Computed values

[r²SCAN] orthorhombic TaMoC in Pna2_1, #33, no spin: formation energy per atom = -0.42 eV atom⁻¹
[HSE06] cubic Li3La3Bi4 in I-43d, #220: calculated smallest valence-to-conduction band separation at the same k-point = 0.58 eV
[PBE] tetragonal MnAlGe in P4/nmm, #129: total magnetic moment per atom = 0.00 Bohr magnetons per atom [measured: saturation moment per atom = 0.567 μB (Cu2Sb type)]
[r²SCAN] tetragonal GdZnBr5 in I-4, #82: largest local moment = 6.97 μB, magnetisation μ0M = 0.00 T, energy of the lowest non-ferromagnetic order relative to the ferromagnetic state = -1 meV per magnetic atom
[r²SCAN] orthorhombic CsPH2 in Cmcm, #63: volumetric mass density = 3.06 g/cm^3, ΔE vs. competing phases = -48 meV/atom, cohesive energy per atom = 2.56 eV atom⁻¹
[r²SCAN] tetragonal GdMo4C4 in I4/m, #87: calculated band-gap energy = 0.00 eV
[r2SCAN+U] monoclinic MnGaO3 in Cc, #9: total magnetic moment per atom = 0.80 Bohr magnetons per atom
[r²SCAN] Mn2NiAuSb2 in I-42d: largest local moment = 4.15 μB, magnetisation μ0M = 0.90 T, absolute value of the spin polarization at EF = 85 %, energy of the lowest non-ferromagnetic order relative to the ferromagnetic state = 97 meV per magnetic atom
[r²SCAN] tetragonal Sc2Co2In in P4/mbm, #127: formation energy per atom = -0.29 eV atom⁻¹
[r²SCAN] hexagonal Ti6Ga2B in P-62m, #189: shear elastic modulus = 98 GPa, elastic modulus = 239 GPa
[PBE] pyrite-type SiP2, no spin: volume = 15.8 Å^3/atom [measured: SiP2 (Pa-3): volume = 15.36 Å³/atom (diffraction)]
[HSE06] cubic BaSO4 in Fm-3m, #225: volume = 17.8 Å^3/atom [measured: BaSO4 (Pnma): volume = 14.45 Å³/atom (diffraction)]
[r2SCAN+rVV10] Y6Ni3Zn in R-3, no spin: volume = 23.3 Å^3/atom
[r2SCAN+rVV10] orthorhombic Li2AuTaTe4 in I222, #23: calculated difference between the minimum direct gap and the fundamental band gap of the freestanding monolayer = 0.24 eV, monolayer ionization potential = 5.35 eV, vacuum level offset ΔE_vac between the two sides of an isolated layer = 0.00 eV, calculated band gap shift of the free-standing single layer relative to the bulk = 0.15 eV, areal magnetization of an isolated monolayer = 0 μB per nm²
[r²SCAN] NaEuCu2F8 in I422: formation energy per atom = -2.77 eV atom⁻¹
[GW (G0W0@r2SCAN)] B3 AlP, start: r²SCAN: calculated band-gap energy = 2.73 eV [measured: band gap = 2.45 eV (300 K)]